First-principles data

orthorhombic aluminum niobate (AlNbO4) [Pnc2, #30] was studied in PBEsol, where its atomic volume equals 10.1 A^3/atom.

Within PBE, Ba [Im-3m] is found to have an atomic volume of 56.7 A^3/atom. Experiment gives it a volume of 62.50 Å³/atom (5 K, diffraction).

orthorhombic Se8 Ta1 W2 Zr1 [Pmm2, #25] was studied in r²SCAN+D3(BJ), where its atomic volume equals 22.0 A^3/atom.

L12 TaCo3 [Pm-3m, #221] was studied in PET-MAD-S 1.6 (machine-learned potential), where its atomic volume equals 11.7 A^3/atom. Experimentally, it has a volume of 12.36 Å³/atom (diffraction).

Within PBEsol, monoclinic Ge1 N2 O1 Si1 [Cm, #8] is found to have an atomic volume of 12.8 A^3/atom.

monoclinic ordered Al0.5Ga1.5O3 [Cm, #8] was studied in SevenNet-0 (machine-learned potential), where its atomic volume equals 10.7 A^3/atom.

Within PET-OMAD-S (machine-learned potential), hexagonal diamond tin [P63/mmc, #194] is found to have an atomic volume of 34.8 A^3/atom. Experimentally, Sn (I41/amd) has a volume of 27.05 Å³/atom (diffraction).

Within rigid-ion Morse (force field), orthorhombic zirconium dioxide (ZrO2) [Pca21, #29] is found to have an atomic volume of 11.4 A^3/atom. When it is measured, the volume is 11.28 Å³/atom (diffraction).

Within PBE, rhombohedral ordered Na0.5Li0.5NbO3 [R3, #146] is found to have an atomic volume of 11.8 A^3/atom.

Within PET-MAD-S 1.6 (machine-learned potential), tetragonal Br4 Cd3 F2 [I4/mmm, #139] is found to have an atomic volume of 30.1 A^3/atom.

tetragonal Li3 P1 S2 Se2 [P-421m, #113] was studied in PBE, where its atomic volume equals 21.7 A^3/atom.

Within PBEsol, orthorhombic Pt1 Sn4 [Ccce, #68] is found to have an atomic volume of 23.4 A^3/atom. In the lab, it shows a volume of 23.39 Å³/atom (diffraction).

Within PET-OMat-S (machine-learned potential), tetragonal ordered In0.75Ga0.25Se [I-42m, #121] is found to have an atomic volume of 27.9 A^3/atom.

Within MACE-MPA-0 (machine-learned potential), rhombohedral Bi1 Li2 Nb1 O6 [R3, #146] is found to have an atomic volume of 11.7 A^3/atom.

orthorhombic Ge1 O4 Ti1 [Cmmm, #65] was studied in rigid-ion Morse (force field), where its atomic volume equals 9.9 A^3/atom.

Within PBEsol, L10 NiCu [P4/mmm, #123] is found to have an atomic volume of 10.9 A^3/atom.

Within PET-MAD-S 1.6+D3(BJ) (machine-learned potential), monoclinic ordered In0.5Ga0.5Se0.75Te0.25 [Pm, #6] is found to have an atomic volume of 28.3 A^3/atom.

rhombohedral ordered CdHf0.5Ti0.5O3 [R3, #146] was studied in SevenNet-l3i5 (machine-learned potential), where its atomic volume equals 12.3 A^3/atom.

trigonal lanthanum yttrium oxide (LaYO3) [P3m1, #156] was studied in LDA, where its atomic volume equals 14.3 A^3/atom.

Ba3SrSc2Nb2O12 [P4mm] was studied in PBE, where its atomic volume equals 14.2 A^3/atom.

Ga4AlAs5 [Imm2] was studied in optB88-vdW, where its atomic volume equals 24.0 A^3/atom.

orthorhombic As1 In1 Sb2 Se2 Te4 [Imm2, #44] was studied in PET-OMAD-S (machine-learned potential), where its atomic volume equals 27.4 A^3/atom.

Within MACE-MPA-0 (machine-learned potential), orthorhombic Ge1 Pd1 Pt1 Si1 [Pmn21, #31] is found to have an atomic volume of 15.8 A^3/atom.

tetragonal ordered In0.5Ga0.5Se [P4/mmm, #123] was studied in PET-MAD-S 1.6 (machine-learned potential), where its atomic volume equals 23.0 A^3/atom.

rhombohedral Co1 Fe1 [R-3m, #166] was studied in MEAM (force field), where its atomic volume equals 11.6 A^3/atom. Experiment gives Co1 Fe1 (Pm-3m) a volume of 11.66 Å³/atom (diffraction).

Within PBE, full-Heusler Co2CrSi is found to have an atomic volume of 11.2 A^3/atom.

Within PBEsol, monoclinic O5 W1 Zr1 [Pm, #6] is found to have an atomic volume of 13.6 A^3/atom.

Within PBE+D3(BJ), ZnBi2Se4 [R-3m] is found to have an atomic volume of 25.3 A^3/atom.

Within PET-OMat-S (machine-learned potential), monoclinic ordered In0.625Al0.125Ga0.25Te [C2, #5] is found to have an atomic volume of 32.0 A^3/atom.

monoclinic ordered In0.8Ga0.2P0.6As0.4 [Cm, #8] was studied in MACE-MPA-0 (machine-learned potential), where its atomic volume equals 26.8 A^3/atom.

Within SevenNet-0 (machine-learned potential), orthorhombic ordered Si0.25Ge0.75O2 [Immm, #71] is found to have an atomic volume of 9.3 A^3/atom.

Within PBE, rhombohedral C1 Ge1 Si2 [R3m, #160] is found to have an atomic volume of 16.2 A^3/atom.